Calculated properties

compound & space group & case & method & remark & theoretical electronic band gap [eV] & experiment \\
\hline
CdI2-type CaI$_2$ & P$\bar{3}$m1, #164 & 2D sheet, 2L & GW (G₀W₀@PBEsol) & - & 6.63 & bulk CaI2 (P-3m1): band gap = 6.0 eV \\
Rb2PdSSe & Imm2 & (100) surface, 3.7 Å film & HSE06 & - & 1.50 & - \\
cesium silver copper bromide Cs$_2$AgCuBr$_6$ & I4/mmm, #139 & - & HSE06 & doubtful & 0.39 & - \\
zirconium tantalum aluminum carbide Zr$_3$Ta$_2$AlC$_2$ & P3m1, #156 & (11$\bar{2}$0) facet, d$_{slab}$ = 4.7 Å & HISS & - & 0.00 & - \\
Mn8Si & I4/mmm & - & HSE06 & - & 0.00 & - \\
BiInS3 & Pnma & (001) surface, 6.5 Å film & HSE06 & - & 2.74 & BiInS3 (Pnma): band gap = 1.3 eV (film, 500 nm, optical absorption) \\
barium iridium platinum oxide BaIrPtO$_6$ & P312, #149 & - & HSE06 & - & 0.99 & - \\
Co3LiGa2 & P4/mmm & - & HSE06 & - & 0.00 & - \\
CsK2I3 & I4/mmm & - & HSEsol & - & 4.78 & - \\
TaNb4Ru5 & P4/m & (110) surface, 10.1 Å film & HISS & - & 0.00 & - \\
BaMgAu2 & - & (11-20) film, about 14 Å thick (on the ordered crystal's own axes), with Ag for the outermost Au & HSE06 & - & 0.00 & - \\
La$_2$TiZnBi$_2$O$_2$ & P$\bar{4}$m2, #115 & - & HSEsol & - & 0.00 & - \\
Sr$_2$PdAg intermetallic & P4/mmm, #123 & (1 1 0) facet, d$_{slab}$ = 7.9 Å & HISS & - & 0.00 & - \\
Zr5Se4 & I4/m & (001) surface, 3.6 Å film & HSE06 & - & 0.35 & - \\
Sc$_3$Rh$_2$ intermetallic & - & (0001)-oriented film, roughly 11 Å in thickness, outermost Sc sites occupied by Hf & PBEsol & - & 0.00 & - \\
In$_3$Al$_2$PSb$_4$ & R3m, #160 & - & HSE06 & - & 0.24 & - \\
MgCd$_3$Se$_3$Te & P3m1, #156 & (11$\bar{2}$0) facet, d$_{slab}$ = 10.9 Å & HSE06 & - & 2.16 & - \\
LaFe2PN & Cmcm & (100) surface, 3.7 Å film & SOGGA & - & 0.00 & - \\
Zn$_2$ZrTiSn$_2$O$_{10}$ & Cm, #8 & - & r2SCAN & - & 3.04 & - \\
francium scandium silver chloride Fr$_2$ScAgCl$_6$ & Fm$\bar{3}$m, #225 & (1 1 0) facet, d$_{slab}$ = 7.3 Å & r2SCAN & - & 3.80 & - \\
Ti$_2$VPt intermetallic & Ama2, #40 & - & HSE06 & - & 0.00 & - \\
magnesium tantalum germanide MgTaGe & - & (001)-oriented film, around 14 Å in thickness, indices relative to the ordered structure's axes, outermost Mg exchanged for In & r2SCAN & - & 0.00 & - \\
Pd4Au3Sn & I4/mmm & (100) surface, 10.4 Å film & r2SCAN & - & 0.00 & - \\
titanium copper hydride Ti$_2$CuH$_2$ & I4/mmm, #139 & (1 0 0) facet, d$_{slab}$ = 9.3 Å & HSEsol & - & 0.00 & - \\
BaPtGa$_3$ intermetallic & - & (100)-oriented film, roughly 11 Å in thickness, outermost Ga sites occupied by Al & PBEsol & - & 0.00 & - \\
lanthanum rhodium germanide LaRhGe & C2/m, #12 & (0 1 0) facet, d$_{slab}$ = 8.8 Å & PBEsol & - & 0.00 & - \\
magnesium copper tin selenide MgCu$_2$SnSe$_4$ & Pmn2$_1$, #31 & (1 1 0) facet, d$_{slab}$ = 10.6 Å & HISS+SOC & - & 1.97 & - \\
barium tin lead telluride BaSnPbTe$_3$ & C2/m, #12 & - & HSE06 & - & 1.37 & - \\
InAl$_3$As$_3$Sb & Cm, #8 & - & HSE06 & - & 1.50 & - \\
Ti2Ni & Fmmm & - & HSE06 & - & 0.00 & - \\
VPd$_2$ intermetallic & Immm, #71 & (1 0 0) facet, d$_{slab}$ = 12.1 Å & HSE06 & - & 0.00 & - \\
MgFe4Rh5 & P4/mmm & (110) surface, 8.4 Å film & HSE03 & - & 0.00 & - \\